DFT (PBEsol) predicts that Mo$_{4}$Si$_{3}$W (I4/mcm, no. 140) has an enthalpy of formation of -0.4 eV atom⁻¹.
PET-OMat-S (machine-learned potential) gives F$_{6}$MoTl (R-3, no. 148) an elastic tensor component C$_{11}$ of 5.78 GPa, an elastic tensor component C$_{12}$ of 6.65 GPa, an elastic tensor component C$_{13}$ of 2.84 GPa, an elastic tensor component C$_{33}$ of 5.35 GPa and an elastic tensor component C$_{44}$ of -8.71 GPa.
Experimentally, C20H8S2 (P21/c) has a = 9.659, b = 4.373 Å (single crystal, 173 K, single-crystal X-ray diffraction, on the paper's own axes). HSE06+D3 gives C$_{20}$H$_{8}$S$_{2}$ (P2$_{1}$/c, no. 14) (at 4 GPa) a lattice constant a of 9.447 angstrom, a unit cell dimension b of 3.680 angstrom, a c-axis lattice parameter of 17.52 angstrom, a density of 1.909 g/cc, a mean nearest-neighbor separation of 1.243 angstrom and a shortest center-to-vertex distance in the S coordination polyhedron of 1.749 angstrom.
hybrid DFT (HSE06) predicts that AsGa$_{4}$PSb$_{2}$ (Amm2, no. 38) (at 1.5 GPa) has a photon energy at which the absorption coefficient reaches 10 μm⁻¹ of 2.231 eV, a reflectance at 589 nm of 34.59 %, a n at 589 nm of 3.825, a k (589 nm) of 0.329, a n at 193 nm of 1.450 and a k (193 nm) of 2.748.
MACE-MPA-0 (machine-learned potential) gives Hf$_{2}$OSn (Cc, no. 9) (remark: without LO-TO splitting) a highest Γ-point phonon frequency of 467 1/cm.
DFT (PBEsol) gives Fe$_{2}$Pd$_{5}$ (C2/c, no. 15) (ε = -2.4% along [010], all other strain components zero) a mean density of states in a window of roughly ±0.4 eV centred on E$_{F}$ of 0.849 states/eV per atom, a spin polarisation near the Fermi level of -53.06 %, a maximum atom-resolved spin moment of 3.098 μB and a σ (uniaxial, tension positive) of -7.938 GPa.
rev-vdW-DF2 predicts that F$_{2}$NiPt (R-3m, no. 166) has a mean density of states in a window of roughly ±0.2 eV centred on E$_{F}$ of 0.632 states/eV per atom, an average electron speed at the Fermi level of 2.966 10⁵ m/s, a spin polarisation near the Fermi level of 3.63 % and a maximum atom-resolved spin moment of 1.595 μB.
r²SCAN+SOC gives Ca$_{2}$F$_{2}$Te (P-3m1, no. 164) (biaxially strained by -1.5% in the (11-20) plane) (remark: doubtful) a harmonic mean of the directional hole effective masses of 0.592 m₀.
DD-RSH-CAM gives Pb2AlNbO6 (Fm-3m) a calculated lowest direct band-gap energy E$_{dir}$ of 4.868 eV.
r²SCAN+D3(BJ) gives C12H8AuN5O3 (#5) an enthalpy of formation of 0.0 eV atom⁻¹.
DFT-LDA gives Pt5Ni4Au (P4/mmm) (remark: doubtful) an enthalpy of formation of 0.0 eV atom⁻¹.
MACE-MPA-0 (machine-learned potential) gives HfNTa$_{2}$ (Cmc2$_{1}$, no. 36) (remark: doubtful: it relaxed to a cell whose proportions differ from the given one's by over 8%) an enthalpy of formation of -0.8 eV atom⁻¹.